Simulation summary

Al4SnSb (space group #123) / PBEsol / bulk resistivity at room temperature: 19 μΩ·cm
PtCoO2 delafossite / r²SCAN / bulk resistivity at room temperature: 4 μΩ·cm [observed: resistivity 1.8 μΩ cm (delafossite 3R, single crystal, in the basal plane, 295 K, electrical transport)]
rock-salt columbium carbide (space group #225), +2% (110) biaxial strain / r²SCAN (remark: doubtful) / bulk resistivity at room temperature: 32 μΩ·cm [observed: unstrained NbC (Fm-3m): resistivity 34 μΩ cm (293 K)]
Sc3MgO (space group #221), constrained to the Sc3ZnO lattice / r²SCAN / bulk resistivity at room temperature: 22 μΩ·cm
312 MAX phase Ti3C2Ge, -1.6% (0001) biaxial strain / r²SCAN / bulk resistivity at room temperature: 17 μΩ·cm [observed: unstrained Ti3C2Ge (P63/mmc): resistivity 28.6 μΩ cm (ceramic)]
In3P2As (space group P-3m1), +1% uniaxial strain along [0001] / r²SCAN / bulk resistivity at room temperature: 49 μΩ·cm
BaAu2In (space group R-3m) / r²SCAN / bulk resistivity at room temperature: 27 μΩ·cm
CuAg3 (space group #187) / r²SCAN / bulk resistivity at room temperature: 4 μΩ·cm